Calculated properties

Compound & Symmetry & Method & Remark & Result & observed \\
\hline
rhombohedral MgWN2 & R3m, rhombohedral & the RPA on formation and cohesion (on r2SCAN's orbitals) & - & formation energy by the RPA -0.95 eV per atom; cohesive energy by the RPA 5.78 eV per atom & - \\
rhombohedral Cu3HgS8 & R-3, rhombohedral & the RPA on formation and cohesion (on r2SCAN's orbitals) & - & formation energy by the RPA -0.12 eV per atom; cohesive energy by the RPA 2.79 eV per atom & - \\
orthorhombic Sr3C3I2 & Cmcm, orthorhombic & the RPA on formation and cohesion (on r2SCAN's orbitals) & - & formation energy by the RPA -0.83 eV per atom; cohesive energy by the RPA 4.37 eV per atom & - \\
rhombohedral Co3AlO6 & R3, rhombohedral & the RPA on formation and cohesion (on r2SCAN's orbitals) & from ferromagnetic hcp Co & formation energy by the RPA -1.72 eV per atom & - \\
trigonal Zr2(CN2)N2 & P-3m1, trigonal & the RPA on formation and cohesion (on r2SCAN's orbitals) & from hcp Zr & formation energy by the RPA -1.10 eV per atom & - \\
orthorhombic YNiSn & Pnma, orthorhombic & the RPA on formation and cohesion (on r2SCAN's orbitals) & from white Sn & formation energy by the RPA -0.79 eV per atom & - \\
tetragonal PIO4 & I-4, tetragonal & the RPA on formation and cohesion (on r2SCAN's orbitals) & - & formation energy by the RPA -1.32 eV per atom; cohesive energy by the RPA 3.71 eV per atom & - \\
CaYPt2 & Cmcm & the RPA on formation and cohesion (on r2SCAN's orbitals) & - & formation energy by the RPA -1.07 eV per atom; cohesive energy by the RPA 5.31 eV per atom & - \\
triclinic B2N2Se & P1, triclinic & the RPA on formation and cohesion (on r2SCAN's orbitals) & - & formation energy by the RPA -1.01 eV per atom; cohesive energy by the RPA 5.63 eV per atom & - \\
tetragonal AlAsO4 & I-4, tetragonal & the RPA on formation and cohesion (on r2SCAN's orbitals) & - & formation energy by the RPA -2.27 eV per atom; cohesive energy by the RPA 4.92 eV per atom & AlAsO4 (P3121): formation enthalpy -1431.1 kJ/mol (298.15 K) \\
hexagonal LaNi6Si4 & P-6m2, hexagonal & the RPA on formation and cohesion (on r2SCAN's orbitals) & - & formation energy by the RPA -0.54 eV per atom & - \\
ClF5 & Cmc21 & the RPA on formation and cohesion (on r2SCAN's orbitals) & - & formation energy by the RPA -0.39 eV per atom; cohesive energy by the RPA 1.19 eV per atom & - \\
spinel Si3N4 & - & the RPA on formation and cohesion (on r2SCAN's orbitals) & - & formation energy by the RPA -1.07 eV per atom; cohesive energy by the RPA 5.71 eV per atom & formation enthalpy -776 kJ/mol (powder, oxide melt drop solution calorimetry); Si3N4 (hexagonal): cohesive energy 5.93 eV per atom (atomization energy from thermochemical data at 298 K) \\
D024 ZrPt3 & P63/mmc, hexagonal & the RPA on formation and cohesion (on r2SCAN's orbitals) & from hcp Zr & formation energy by the RPA -1.11 eV per atom & formation enthalpy -552 kJ/mol (298 K) \\
Sc3N & P-3m1 & the RPA on formation and cohesion (on r2SCAN's orbitals) & - & formation energy by the RPA -0.98 eV per atom; cohesive energy by the RPA 5.12 eV per atom & - \\
triclinic Pd2SnS12 & P-1, triclinic & the RPA on formation and cohesion (on r2SCAN's orbitals) & from white Sn & formation energy by the RPA -0.16 eV per atom & - \\
rhombohedral PdTe & R3m, rhombohedral & the RPA on formation and cohesion (on r2SCAN's orbitals) & - & formation energy by the RPA -0.35 eV per atom; cohesive energy by the RPA 3.25 eV per atom & PdTe (P63/mmc): formation enthalpy -39 kJ/mol (298 K), cohesive energy 626 kJ/mol (heats of formation) \\
NaCl-type MgSe & - & the RPA on formation and cohesion (on r2SCAN's orbitals) & - & formation energy by the RPA -1.53 eV per atom; cohesive energy by the RPA 3.40 eV per atom & formation enthalpy -293 kJ/mol (powder, tabulated experimental enthalpy); MgSe (phase not stated): cohesive energy 662 kJ/mol (heats of formation) \\
SrPtF6 & R-3m & the RPA on formation and cohesion (on r2SCAN's orbitals) & - & formation energy by the RPA -2.46 eV per atom; cohesive energy by the RPA 3.90 eV per atom & - \\
rhombohedral MgSiF6 & R-3, rhombohedral & the RPA on formation and cohesion (on r2SCAN's orbitals) & - & formation energy by the RPA -3.57 eV per atom; cohesive energy by the RPA 4.84 eV per atom & - \\
Be4AlC2N & P63mc & the RPA on formation and cohesion (on r2SCAN's orbitals) & - & formation energy by the RPA -0.61 eV per atom; cohesive energy by the RPA 4.98 eV per atom & - \\
half-Heusler ScPtSb & - & the RPA on formation and cohesion (on r2SCAN's orbitals) & - & formation energy by the RPA -1.24 eV per atom; cohesive energy by the RPA 5.32 eV per atom & - \\
chalcopyrite CuGaSe2 & - & the RPA on formation and cohesion (on r2SCAN's orbitals) & - & formation energy by the RPA -0.61 eV per atom; cohesive energy by the RPA 3.29 eV per atom & formation enthalpy -316.6 kJ/mol, cohesive energy 3.456 eV per atom (heat of atomization) \\
orthorhombic CoAl2 & Fddd, orthorhombic & the RPA on formation and cohesion (on r2SCAN's orbitals) & from ferromagnetic hcp Co & formation energy by the RPA -0.38 eV per atom & - \\